Calculations on alpha-PbO2-type CaCl$_{2}$ with PBEsol yield an average volume per atom of 27 Å³/atom. When CaCl2 (Pnnm) is measured, the volume is 28.09 Å³/atom (diffraction). Calculations on InGaN$_{2}$ (R$\bar{3}$m) (+0.8% (10$\bar{1}$0) biaxial strain) with r²SCAN yield an average volume per atom of 11 Å³/atom. With MACE-MPA-0 (machine-learned potential), we obtain for K2HfRuO6 (Fm-3m) an average volume per atom of 13 Å³/atom. Calculations on CsRbSrSe2O8 (R3m) with r²SCAN yield an average volume per atom of 17 Å³/atom.